First-principles data

PbAl2TiO6 (0 0 1) in C2/c, no. 15, 5.5 Å thick film by vdW-DF-C09 -> CBM depth below vacuum 2.97 eV
Zr2CoGa in P21/m, no. 11 by rMS-RPBEl -> mean density of states in a window of roughly ±0.4 eV centred on EF 0.819 states/eV per atom
PdPtIn2 in P4/mmm, no. 123 by r²SCAN-L -> cell volume per atom 17.9 A^3/atom
Mg3Y3Zn2Al, film, in (10-10) orientation,, film thickness ~13 Å, plane indexed on the ordered lattice, La replacing the outermost Y atoms by DFT-PBEsol (remark: doubtful: the cells may differ in a second way, such as a distortion that only some of them made, so their differences needn't come from the stated change) -> WF 2.77 eV
CsCl-type iron monoaluminide by v2-sregTM -> mean density of states in a window of roughly ±0.4 eV centred on EF 1.098 states/eV per atom, spin polarization around the Fermi energy -68.67 %, max. atomic spin moment ms 0.689 Bohr magnetons; vs expt.: ordered moment 0 μB (for Fe)
AuCu4Sn3 in Pmm2, no. 25, neutral Sn-on-Au antisite (SnAu), 32-atom host supercell by hybrid DFT (HSE06) -> mean density of states in a window of roughly ±0.4 eV centred on EF 0.290 states/eV per atom
barium calcium tungstate (Ba2CaWO6) in C2/m, no. 12, (0 1 0) slab, 11.8 Å thick film by SG4 (remark: doubtful: it includes the strain energy of another functional's geometry) -> surface energy σ 0.91 J/m^2
MgCd5Zn6S9Se3 in Cm, no. 8, long dopant–dopant distance by r²SCANh (remark: doubtful: it includes the strain energy of another functional's geometry) -> energy of the pair relative to the two isolated defects 0.161 eV
Zn8S5Se3 in Pmm2, Br substituting for Se (site 2 of 2), 1 in 6 by N12 (remark: doubtful: it includes the strain energy of another functional's geometry) -> energy of substitution 1.81 eV
CaMgTaN3 in P21/m, no. 11 by DFT-PBEsol -> lowest ω_opt(Γ) (< 0 if imaginary) -73.13 cm-1
HZO (HfZrO4) in I41md, no. 109, neutral vacancy on the O sublattice (VO) (site 1 of 5), pure-element reservoirs, 24-atom supercell by DFT-PBEsol -> defect formation energy 5.99 eV
Hf4MnFe3 (1 1 0) in P4/mmm, no. 123, 4.4 Å thick film by DFT (r2SCAN) (remark: doubtful) -> surface energy σ 1.98 J/m^2
cubic Rb3Bi (1 1 0), 6.3 Å thick film by AM05 -> CBM depth below vacuum 0.85 eV
Zr2CrN3 (0 1 0) in Immm, no. 71, 6.7 Å thick film by HISS -> magnetic moment 0.53 μB/atom
Cd3ZnS2Te2 in Pmm2, no. 25, P dopant on a Te site (PTe) (next to 2 Cd and 2 Zn), 1 of 8 replaced by DFT-PBEsol -> energy of substitution 1.10 eV
Pt3Si (1 0 0) in Pnma, no. 62, 13.8 Å thick film by hybrid DFT (HSE06) (remark: doubtful: it includes the strain energy of another functional's geometry) -> surface energy σ 1.81 J/m^2
NiCuAl2 (1 1 0) in P4/mmm, no. 123, 4.1 Å thick film by DFT (r2SCAN) -> WF 4.81 eV
CdZn4S5 (1 0 0) in Imm2, no. 44, 7.7 Å thick film by DFT-PBEsol -> surface energy σ 0.49 J/m^2
Pd14ZnAs in Amm2, neutral Pd vacancy (site 6 of 7), 32-atom cell by optB88-vdW -> mean density of states in a window of roughly ±0.4 eV centred on EF 1.137 states/eV per atom
Co3NiSiGe in Pmn21, no. 31, neutral Ni-on-Co antisite (NiCo) (next to 5 Co, 3 Ge, 3 Ni and 2 Si), pure-element reservoirs, 24-atom supercell by DFT (r2SCAN) -> defect formation energy -0.20 eV
MgScRhPd in F-43m, (110) surface, 4.5 Å film by DFT-PBEsol -> WF 3.93 eV
Y3AgZn2 (1 0 1) in P4/mmm, no. 123, 10.1 Å thick film by DFT (LDA) -> calculated bandgap 0.00 eV
W2CoNi2Si4 in Imm2, no. 44 by DFT (r2SCAN) -> cell volume per atom 13.9 A^3/atom
CsCl-type iron monosilicide by DFT-PBEsol -> mean density of states in a window of roughly ±0.4 eV centred on EF 0.500 states/eV per atom, Voigt–Reuss–Hill shear modulus 120.0 GPa, Young's modulus (Voigt–Reuss–Hill average) 311.6 GPa, elastic stiffness coefficient c11 473.1 GPa, elastic stiffness coefficient c12 150.4 GPa, elastic stiffness coefficient c44 98.24 GPa; vs expt.: FeSi (P213): shear modulus 116.5 GPa (ultrasonic interferometry with synchrotron X-rays), Young's modulus 310 GPa